Simulation summary

Q: What does r²SCAN give for orthorhombic Al₂In₂As₃P (Pmm2)?
A: The formation enthalpy is -0.51 eV atom⁻¹.

In experiments on VSb2 (I4/mcm), the volume is 20.18 Å³/atom (293 K, diffraction).
Task: estimate the r²SCAN result for tetragonal vanadium diantimonide (I4/mcm).
Answer: mean atomic volume 20.0 A^3/atom

Q: What does r2SCAN+D3(BJ) give for tetradymite-type Sb₂SeTe₂ (2 GPa)?
A: The volume change is -5.142 %.

Task: estimate the vdW-DF-C09 result for trigonal SbS (P3̄m1) (sheared by +1.5% between the [112̄0] and [0001] axes).
Answer: strain-induced change in total energy 0.622 meV/atom and σ_shear 0.558 GPa

Q: What does GGA-PBEsol give for tetragonal ZnMg₃Ca (I4mm)?
A: The mean atomic volume is 24.5 A^3/atom.

Q: What does SCAN0 give for β-silyl rubidium?
A: The calculated electronic band gap is 3.64 eV.

Q: What does optB88-vdW give for Ca3In3S3ICl2 (Cm) (remark: doubtful)?
A: The CBM effective mass is 1.09 mₑ.

Q: What does DFT-LDA give for rhombohedral YInTe₂ (R3m) (remark: doubtful: the gap is so narrow that the bands may be crossed or inverted)?
A: The calculated electronic band gap is 0.02 eV.